We ran DFT-r2SCAN on W5Mo2C7 (Cm) (+2.4% uniaxial strain along [001]) and found that its mean atomic volume is 10.5 A^3/atom. We ran DFT-PBE on cubic perovskite NdCoO3 and found that its mean atomic volume is 10.9 A^3/atom. Experimentally, NdCoO3 (Pm-3m) has a volume of 10.72 Å³/atom (diffraction).